Calculated properties

formula; space group; case; method; result; expt.
Cd3MnAs2I2; P3m1; +1% uniaxial strain along [1-100]; PBEsol; "lattice parameter along the a axis 4.488 Å; cell parameter along the c axis 14.80 Å; calculated density 5.161 g cm⁻³; mean nearest-neighbour distance 2.613 Å; minimum first-shell distance around As 2.398 Å; longest As bond length in the first coordination shell 2.585 Å"; -
hexagonal Ru5Pt3; P-6m2; under biaxial strain of -2% in the (0001) plane; r2SCAN; theoretical energy band gap 0.00 eV; -
orthorhombic LiCrAsO4; Pnma; -; r2SCAN; largest atomic spin magnetic moment 3.690 μ_B; -
LiNbO3-type ZnSnO3; R3c; +1% uniaxial strain along [11-20]; PBE0@PBE; theoretical Eg^dir 3.762 eV; unstrained ZnSnO3 (R3c): band gap 3.4 eV
rhombohedral WSSe; R3m; -; GW (G₀W₀@PBE); theoretical energy band gap 1.15 eV; WSSe (R3m): optical gap 1.77 eV (film, 1 layer, 295 K, micro-photoluminescence peak)
tetragonal Sr2RuZrO6; P4/mmm; at p = 8 GPa; PBE; "lattice parameter along the a axis 4.014 Å; cell parameter along the c axis 8.027 Å; calculated density 5.951 g cm⁻³; mean nearest-neighbour distance 2.147 Å; ⟨d⟩ from the Zr site to its 6 NNs 2.024 Å"; -
rhombohedral In2AlGaO6; R3; -; HSE06@PBE; theoretical Eg^dir 3.630 eV; -
tetragonal BaSrRu2O6; P4/mmm; -; r2SCAN; net magnetization 0.42 μB per atom; -